Calculated properties

Li2CaSiO4 in I-42m, (100) surface, 5.0 Å film
functional: HSE06@PBE
calculated band gap Eg: 5.2 eV

KSnAs, (10-10)-cut slab, about 7 Å thick, with antimony in place of the outermost arsenic
functional: PBEsol
EA: 3.0 eV

Al in Fm-3m, (001) surface, 10.1 Å film
functional: r2SCAN
density of states N(E) averaged over approximately EF ± 0.2 eV: 0.441 states/eV per atom

Ga2Al3As4Sb in Cm, #8, neutral v(As) center (site 2 of 4), 30-atom supercell
functional: PBE
average outward relaxation of the first-neighbor shell around the defect: -0.313 Å
maximum displacement of a host atom from its unrelaxed position: 0.567 Å

Al3GaO6 in Cm, #8
functional: AM05
mean atomic volume: 10 Å^3/atom

Zn2SSe in Pmc2_1, #26, (010) face, 6.8 Å thick film
functional: LDA
VBM depth below vacuum: 5.9 eV

Cu4BN2Cl in P4/mmm, #123, neutral v(B) center, 32-atom supercell
functional: HSE06
remark: doubtful: the moment doesn't fit the electron count, so bands are partly filled on this k-mesh
calculated max. energy gap near EF: 0.811 eV
calculated energy gap between occupied and unoccupied states: 0.000 eV
net spin magnetization integrated over the cell: 2 Bohr magnetons
maximum atom-resolved spin moment: 0.577 Bohr magnetons

CeTe in Fm-3m
functional: r2SCAN
remark: doubtful: it includes the strain energy of another functional's geometry
formation energy per atom: -1.5 eV/atom
experimental value: formation enthalpy -336 kJ/mol (calorimetry)

C11b NbSi2 in I4/mmm, (001) surface, 12.2 Å film
functional: LDA
mean nearest-neighbour distance: 2.552 Å
extent of the slab's atomic coordinates along the surface normal: 10.30 Å
minimum nearest-neighbour distance: 2.496 Å

Pt6GeGaSi in P-6, #174
functional: r2SCAN
remark: doubtful: the cell and its end members may not have kept one structure
enthalpy of mixing ΔH_mix from the P-6 end members Pt6GeSi2 and Pt6GeGa2: -14.63 meV atom⁻¹

BiSbS3 in Cm, #8, isolated sheet, 2-layer slab
functional: LDA
VBM depth below vacuum: 5.9 eV

Pt5Rh3 in I4/mmm, #139, neutral v(Pt) center (next to 8 Pt and 4 Rh), 32-atom simulation cell, -0.5% equibiaxial strain parallel to (001)
functional: PBEsol
density of states N(E) averaged over approximately EF ± 0.4 eV: 1.519 states/eV per atom

Y2ScInN4 in I-4m2, #119, (100) face, 7.2 Å thick film
functional: PBE0+D3(BJ)
EA: 1.9 eV

Co2NiSi6 in P-3m1, #164, (10-10) face, 13.1 Å thick film
functional: PBE
density of states N(E) averaged over approximately EF ± 0.2 eV: 0.369 states/eV per atom

wurtzite cadmium monoxide, Y(Cd) center, doped at 1 in 18, biaxially strained by -1% in the (0001) plane
functional: r2SCAN
calculated max. energy gap near EF: 0.289 eV
calculated energy gap between occupied and unoccupied states: 0.000 eV
experimental value: undoped CdO (phase not stated): band gap 0.84 eV (indirect)

B1 calcium monoselenide, (001) face, 8.8 Å thick film
functional: r2SCAN
EA: 2.2 eV
experimental value: CaSe (Fm-3m): electron affinity 2.32 eV (temperature dependence of conductivity and thermionic emission)